Computed values

Formula; Symmetry; System; lab value; Functional; Result
fluorite-type BaCl2; -; -; "a = 7.34 Å (fluorite); BaCl2 (orthorhombic, Pnma): density = 3.91 g/cm³"; DFT-PBEsol; "cell parameter a 7.223 Å; mass per unit volume 3.670 g/cm³; mean nearest-neighbor separation 3.128 Å; mean interatomic distance between chlorine and its 4 nearest neighbouring atoms 3.128 Å"
rhombohedral ordered InP0.75As0.25; R3m; -; -; DFT-PBEsol; "cell parameter a 4.194 Å; c-axis length 41.10 Å; mass per unit volume 4.990 g/cm³; mean nearest-neighbor separation 2.555 Å"
anti-La2O3-type Mg3Sb2; -; biaxial ε∥ = -3%, (0001) plane; "unstrained Mg3Sb2 (D5_2, P-3m1): a = 4.573, c = 7.229 Å; unstrained Mg3Sb2 (P-3m1): density = 3.99 g/cm³"; DFT-r2SCAN; "cell parameter a 4.431 Å; c-axis length 7.351 Å; mass per unit volume 4.204 g/cm³; mean nearest-neighbor separation 2.827 Å; minimum distance from Sb to its nearest neighbors 2.770 Å; longest Sb bond length in the first coordination shell 3.054 Å"
cubic HfPtSi; F-43m; biaxial ε∥ = -0.75%, (111) plane; -; DFT-PBEsol; "cell parameter a 6.032 Å; mass per unit volume 12.16 g/cm³; mean nearest-neighbor separation 2.605 Å; minimum distance from Si to its nearest neighbors 2.603 Å; longest Si bond length in the first coordination shell 2.637 Å; out-of-plane strain normal to (111) 0.638 %"
omega-phase Ti; -; at 4 GPa; "Ti (P6/mmm) at ambient pressure: a = 4.598 Å; Ti (α, hexagonal, P63/mmc) at ambient pressure: density = 4.5 g/cm³"; DFT-PBEsol; "cell parameter a 4.466 Å; c-axis length 2.772 Å; mass per unit volume 4.980 g/cm³; mean nearest-neighbor separation 2.643 Å; minimum distance from Ti to its nearest neighbors 2.578 Å; longest Ti bond length in the first coordination shell 2.927 Å"
wurtzite ZnO; -; -; a = 3.249, c = 5.205 Å (wurtzite, synthetic), density = 5.66 g/cm³ (300 K); DFT-PBEsol; "cell parameter a 3.238 Å; c-axis length 5.226 Å; mass per unit volume 5.698 g/cm³; mean nearest-neighbor separation 1.973 Å; minimum distance from O to its nearest neighbors 1.973 Å; longest O bond length in the first coordination shell 1.980 Å"
WC-type MoP; -; -; a = 3.222, c = 3.191 Å (hexagonal), density = 7.2 g/cm³ (X-ray); DFT-PBEsol; "cell parameter a 3.208 Å; c-axis length 3.174 Å; mass per unit volume 7.450 g/cm³; mean nearest-neighbor separation 2.439 Å; minimum distance from Mo to its nearest neighbors 2.439 Å; longest Mo bond length in the first coordination shell 2.439 Å"
AlB2-type YB2; -; at 12 GPa; YB2 (AlB2 type, P6/mmm) at ambient pressure: a = 3.304, c = 3.846 Å, density = 5.07 g/cm³ (calculated from lattice constants, X-ray density); DFT-PBEsol; "cell parameter a 3.206 Å; c-axis length 3.747 Å; mass per unit volume 5.502 g/cm³; mean nearest-neighbor separation 2.112 Å; minimum distance from B to its nearest neighbors 1.851 Å; longest B bond length in the first coordination shell 1.851 Å"
monoclinic NiCu2Al; P2/m; -; -; DFT-PBEsol; "cell parameter a 4.157 Å; b lattice parameter 2.706 Å; c-axis length 4.288 Å; mass per unit volume 7.564 g/cm³; mean nearest-neighbor separation 2.480 Å; β (conventional cell) 104.5 degrees"
cubic Tc; Fm-3m; -; Tc (hexagonal, P63/mmc): density = 11.5 g/cm³ (293.15 K); DFT-PBEsol; "cell parameter a 3.833 Å; mass per unit volume 11.55 g/cm³; mean nearest-neighbor separation 2.710 Å"
cubic K2Te; Fm-3m; -; a = 8.17 Å (cF12), density = 2.51 g/cm³ (fluorite, X-ray); DFT-r2SCAN; "cell parameter a 8.186 Å; mass per unit volume 2.492 g/cm³; mean nearest-neighbor separation 3.545 Å; minimum distance from K to its nearest neighbors 3.545 Å; longest K bond length in the first coordination shell 3.545 Å"
Pt; Fm-3m; -; a = 3.924 Å (fcc), density = 21.47 g/cm³ (fcc); DFT-PBEsol; "cell parameter a 3.916 Å; mass per unit volume 21.58 g/cm³; mean nearest-neighbor separation 2.769 Å; mean interatomic distance between platinum and its 12 nearest neighbouring atoms 2.769 Å"